First-principles data

1T-S2Sn, two-dimensional structure, 1 layer
functional: DFT-LDA
E_vac − E_CBM: 5.43 eV
measured: S2Sn (P-3m1): electron affinity 4.16 eV (single crystal, 300 K, slight surface contamination, possible band bending, XPS and IPES)

karrooite (MgO5Ti2), (001) face, 5.0 Å film
functional: DFT (PBE)
E_vac − E_CBM: 3.25 eV

Pt2S3Se5Sn2, two-dimensional structure
functional: DFT (r2SCAN)
remark: doubtful
E_vac − E_CBM: 4.74 eV

orthorhombic GeS, two-dimensional structure, 4 layers
functional: DFT (r2SCAN)
E_vac − E_CBM: 3.53 eV
measured: GeS (Pnma): electron affinity 4.11 eV (photoemission ionisation energy minus band gap)

Al2Ga2Te2SeS, sheet
functional: PBE0@PBE
remark: doubtful
E_vac − E_CBM: 3.46 eV

AlSb (110), 8.7 Å film
functional: DFT (r2SCAN)
E_vac − E_CBM: 4.04 eV
measured: electron affinity 3.6 eV (single crystal, (110) face, 300 K)

AlInPSb (11-20) in R3m, rhombohedral, 4.3 Å film
functional: PBEsol+D3(BJ)
E_vac − E_CBM: 3.54 eV

InP, film, in (110) orientation,, about 8 Å thick, with As for the outermost P
functional: PW91
E_vac − E_CBM: 3.83 eV

GeSn (100) in Pmma, orthorhombic, 8.6 Å film, hydrogen-capped
functional: DFT-LDA
E_vac − E_CBM: 4.00 eV

HgO4S, aluminum on the mercury site (Al_{Hg}) in a sheet, 1 in 4
functional: DFT (PBE)
remark: doubtful
E_vac − E_CBM: 6.15 eV

wurtzite ZnTe in P63mc, (10-10) surface, 14.8 Å film
functional: DFT (PBEsol)
E_vac − E_CBM: 3.55 eV
measured: ZnTe (cubic, F-43m): electron affinity 3.53 eV (298 K)

Ba2S3 in I41md, (110) surface, 6.2 Å film
functional: DFT (r2SCAN)
E_vac − E_CBM: 2.10 eV

PbBr2, Sb substituting for Pb in a sheet, 6.25% Sb
functional: hybrid DFT (HSE06)
E_vac − E_CBM: 4.15 eV

SSeSn, neutral antisite selenium on the tin sublattice (Se_{Sn}) in a sheet, under +2.4% of biaxial strain in its plane, 36-atom cell
functional: hybrid DFT (HSE06)
remark: doubtful
E_vac − E_CBM: 4.90 eV

Hf3SSe5 in R3, rhombohedral, two-dimensional structure, 1 layer
functional: r2SCAN+D3(BJ)
E_vac − E_CBM: 4.93 eV

Ga2SSe, two-dimensional structure
functional: PBE+D3
remark: doubtful
E_vac − E_CBM: 3.71 eV

CuPt-ordered AlInP2 (11-20), 4.0 Å film
functional: PBE+D3(BJ)
E_vac − E_CBM: 3.69 eV

ZrO2 in P42/nmc, (100) surface, 7.2 Å film
functional: HSE06@PBE
E_vac − E_CBM: 1.71 eV
measured: ZrO2 (phase not stated): electron affinity 2.07 eV

antifluorite Li2S (111) in Fm-3m, cubic, 6.6 Å film
functional: DFT (PBEsol)
E_vac − E_CBM: 1.17 eV

BaF8PbSn2, neutral missing fluorine atom (v_{F}) (site 4 of 4) in a sheet, 24-atom cell
functional: DFT (PBEsol)
remark: doubtful
E_vac − E_CBM: 2.13 eV

O2Ti, film, in (100) orientation,, about 12 Å thick
functional: DFT (PBEsol)
E_vac − E_CBM: 4.36 eV

HgSeTeZn (11-20) in R3m, rhombohedral, 4.3 Å film
functional: DFT (PBEsol)
E_vac − E_CBM: 3.77 eV

zinc-blende AlP in F-43m, (110) surface, 7.7 Å film
functional: DFT (r2SCAN)
E_vac − E_CBM: 4.36 eV

α-quartz O2Si (0001), 14.7 Å film
functional: PBE+D3
E_vac − E_CBM: 4.74 eV
measured: O2Si (phase not stated): electron affinity 0.9 eV

SSn2Te (010) in Cm, monoclinic, 8.5 Å film
functional: DFT (PBE)
E_vac − E_CBM: 3.80 eV

BaN2Si (001) in Cmce, orthorhombic, 7.6 Å film
functional: DFT (PBEsol)
E_vac − E_CBM: 1.38 eV

BeCl2 in P-3m1, trigonal, two-dimensional structure, 3 layers
functional: r2SCAN+D3(BJ)
E_vac − E_CBM: 1.45 eV

M'-O4TaY (010) in P2/c, monoclinic, 16.3 Å film
functional: DFT-LDA
E_vac − E_CBM: 3.75 eV

GaIn3Se4, two-dimensional structure
functional: PBE0@PBE
E_vac − E_CBM: 3.58 eV

GeSi2 (100) in C2/m, monoclinic, 11.8 Å film, hydrogen-capped
functional: HSE06@PBE
E_vac − E_CBM: 3.33 eV

Mo3S8W in Cm, monoclinic, two-dimensional structure, 1 layer
functional: DFT (PBE)
E_vac − E_CBM: 4.21 eV

Sb2Se2Te in R3m, rhombohedral, two-dimensional structure, 3 layers
functional: r2SCAN+rVV10
remark: doubtful
E_vac − E_CBM: 5.52 eV